Computed values

1. ordered CdSe₀.₅Te₀.₅ (Amm2): MACE-MPA-0 (machine-learned potential) average volume per atom 28.5 Å^3/atom
2. cubic ScB₁₂, -2.25% (110) biaxial strain: PET-MAD-S 1.6 (machine-learned potential) average volume per atom 7.5 Å^3/atom [experiment: unstrained ScB12 (Fm-3m): volume = 7.80 Å³/atom (diffraction)]